DFT results

formula & symmetry & system & experimental value & method & remark & result \\
\hline
La2Ag2Al & Immm & on the lattice of Ca2Ag2Al & - & HISS & - & average DOS within approximately ±0.2 eV of the Fermi level 0.783 states/eV per atom \\
orthorhombic PdCu$_5$ & Cmmm & - & - & HISS & - & average DOS within approximately ±0.2 eV of the Fermi level 0.214 states/eV per atom \\
YCu4Ga2 & I4/mmm & on the lattice of YCu4Al2 & - & TM & - & average DOS within approximately ±0.2 eV of the Fermi level 0.347 states/eV per atom \\
hexagonal Zr$_4$InN$_2$S & P$\bar{6}$m2 & - & - & SevenNet-0 (machine-learned potential) & - & E$_{form}$ -1.35 eV/atom \\
MoNiRu & P-6m2 & - & - & PBEsol & - & cell volume per atom 13.2 Å³/atom \\
zinc-blende CdTe & F-43m & +1.5% shear strain between [001] and [110] & unstrained CdTe (F-43m): highest zone-centre phonon 141 cm⁻¹ (Raman scattering) & Stillinger-Weber (force field) & without LO-TO splitting & ω$_{max}$(Γ) 170 cm⁻¹ \\
rhombohedral Mg$_2$Cd$_3$SSe$_4$ & R3m & (0001) in-plane biaxial strain of +1.5% & - & PBEsol & without LO-TO splitting & ω$_{max}$(Γ) 314 cm⁻¹ \\
orthorhombic Al$_2$B$_4$N$_3$P$_3$ & C222 & - & - & PBEsol & - & cell volume per atom 10.1 Å³/atom \\